DFT results

* BaCaTi2O6 (Fm-3m), -0.75% biaxial strain in the (111) plane: SevenNet-0 (machine-learned potential) mean atomic volume 12 Å³/atom
* ordered Ta0.5Nb0.5Al3 (#65), biaxially strained by -2.25% in the (010) plane, cell otherwise fixed: DFT (PBE) calculated band gap Eg 0.0 eV
* Sc2O2Te (#139): SevenNet-l3i5 (machine-learned potential) elastic constant C11 163.8 GPa, elastic constant C12 63.29 GPa, elastic constant C13 28.88 GPa, elastic constant C33 83.58 GPa, elastic constant C44 -4.92 GPa
* WSi (#65): r2SCAN meta-GGA density of states within about 0.2 eV of the Fermi energy 0.527 states/eV per atom
* TiAl3-type VPd3, biaxial ε∥ = -2.4%, (001) plane: MEAM (force field) mean atomic volume 14 Å³/atom [expt.: unstrained VPd3 (I4/mmm): volume 14.34 Å³/atom (diffraction)]
* ordered In0.5Al0.5Sb (#156), uniaxially strained by +2% along [11-20], zero transverse strain: r2SCAN meta-GGA softest optical mode frequency at q = 0 (negative if unstable) 40.44 1/cm
* SrSnHf2O6 (#123): MACE-MPA-0 (machine-learned potential) incompressibility 167 GPa
* TaOSe (#65): DFT (PBE) (remark: without LO-TO splitting) top zone-centre optical mode 593 1/cm
* 3C-SiC (F-43m), +0.5% biaxial strain in the (001) plane: DFT (PBE) conduction-band effective mass 0.29 m_e [expt.: unstrained SiC (zincblende, F-43m): electron mass 0.31 m_e]
* BiTaC2 (#160): DFT (PBE) calculated band gap Eg 0.8 eV
* GeSi2 (#156), biaxial ε∥ = -0.8%, (11-20) plane: GFN1-xTB (tight binding) softest optical mode frequency at q = 0 (negative if unstable) 61.73 1/cm
* Ga2InN3 (R3): r2SCAN meta-GGA a-axis lattice constant 5.732 Å, c 16.15 Å, density ρ 6.424 g cm⁻³, mean nearest-neighbor separation 1.980 Å, shortest Ga–neighbor distance in the first coordination shell 1.922 Å, longest Ga–X distance (X = first-shell neighbor) 2.024 Å
* Si7C (#156), uniaxially strained by +1.6% along [11-20], zero transverse strain: rev-vdW-DF2 Fermi-level density of states 0.058 states/eV per atom
* Cu2FeGeSe4 (#121), fixed Cu2FeSnSe4 cell: r2SCAN meta-GGA mean nearest-neighbor separation 2.454 Å, mean distance d_avg of the 4 nearest atoms from the Ge site 2.460 Å
* ordered Ta0.5Nb0.5Ru (#123), biaxially strained by -3.6% in the (001) plane, cell otherwise fixed: DFT (PBE) softest optical mode frequency at q = 0 (negative if unstable) 113.1 1/cm
* YGa2AlN4 (#6): PET-OMAD-S (machine-learned potential) incompressibility 155 GPa
* NbW3S2Se6 (#156), biaxial ε∥ = +1.2%, (0001) plane: r²SCAN+D3(BJ) density of states within about 0.4 eV of the Fermi energy 0.212 states/eV per atom, strain energy per atom 4.619 meV per atom, mean in-plane normal stress in the tension-positive convention 2.969 GPa
* HfMnPb2Si2 (#12), fixed NbMnPb2Si2 cell: SCAN density of states within about 0.2 eV of the Fermi energy 0.503 states/eV per atom, electron spin polarization in an energy window around EF -25.56 %, maximum atom-resolved spin moment 3.906 Bohr magnetons
* W2MoO9 (Cmmm), +3% biaxial strain in the (001) plane: DFT (PBEsol) (remark: doubtful: the gap is so narrow that the bands may be inverted) conduction-band effective mass 0.23 m_e
* SnSSe, 2D slab, -0.8% in-plane biaxial strain: DFT (PBE) directional harmonic mean hole mass ⟨1/mh*⟩⁻¹ 0.362 m_e, strain energy per atom 1.332 meV per atom, average in-plane stress (tensile positive) -0.650 N/m
* InAgO (#123): DFT-LDA density of states within about 0.2 eV of the Fermi energy 0.227 states/eV per atom, average band velocity magnitude at EF 5.620 10⁵ m/s, elastic constant C11 91.34 GPa, elastic constant C12 85.77 GPa, elastic constant C13 83.18 GPa, elastic constant C33 204.3 GPa
* ilmenite-type NaNbO3 (R-3), -2% uniaxial strain along [11-20]: DFT (PBE) strain energy per atom 2.320 meV per atom, axial stress under uniaxial loading (tensile positive) -2.748 GPa
* TlCaCl3 (#221): DFT-LDA mean atomic volume 28 Å³/atom
* Cu3TaAs2I2 (#35): LDA+U calculated band gap Eg 0.4 eV